- ordered Hf₀.₅Ti₀.₅N [P6̄m2, no. 187]: revPBE computed band-gap energy 0.00 eV
- rock-salt CaSe [Fm3̄m, no. 225]: HSE06@PBE computed band-gap energy 3.18 eV; vs expt.: band gap 3.85 eV (NaCl type, single crystal, 2 K, indirect, X conduction band to Gamma valence band)
- TaMoS2Te2 [P-6m2], +0.8% uniaxial strain along [0001]: rev-vdW-DF2 computed band-gap energy 0.00 eV
- indium aluminum nitride In₅AlN₆ [Cm, no. 8], pressure: 2.5 GPa: PBEsol computed band-gap energy 0.20 eV
- ordered Sn₀.₅Si₀.₅O₂ [P4̄2₁m, no. 113]: HSE06@PBE computed band-gap energy 3.59 eV
- In2Ga2SSe3 [P3m1], +4.5% biaxial strain in the (0001) plane: r²SCAN computed band-gap energy 0.15 eV
- GeSi5N8 [Pm], +0.8% uniaxial strain along [100]: HSE06@PBE computed band-gap energy 5.43 eV
- zinc-blende CuBr, (111) plane strained biaxially by +2%: HSEsol computed band-gap energy 1.98 eV; vs expt.: unstrained CuBr (F-43m): band gap 3.08 eV (direct)
- W3NbS4Te4 [Pm]: rev-vdW-DF2 computed band-gap energy 0.00 eV
- molybdenum phosphide MoP [P6̄m2, no. 187], pressure: 4.5 GPa: r2SCAN+rVV10 computed band-gap energy 0.00 eV; vs expt.: MoP (P-6m2) at ambient pressure: band gap 0 eV (a metal, no gap)
- potassium lanthanum zirconium oxide KLaZr₂O₆ [P4/mmm, no. 123]: HSE06@PBE computed band-gap energy 4.90 eV
- ordered Hf₀.₂₅Ti₀.₂₅Zr₀.₅O₂ [I4̄2m, no. 121]: GW (G0W0@PBE) computed band-gap energy 5.27 eV
- cobalt nickel silicide CoNi₂Si₆ [I4/mmm, no. 139], +1% uniaxial deformation along [100]: PBE computed band-gap energy 0.00 eV
- Sn3Si2C3 [P3m1]: PBEsol computed band-gap energy 0.00 eV
- Ge₂BiSbTeSe₄ [Cm, no. 8], (100) plane strained biaxially by -2.4%: PBE computed band-gap energy 0.19 eV
- SnMoS₃Se [P3m1, no. 156]: rVV10 computed band-gap energy 0.00 eV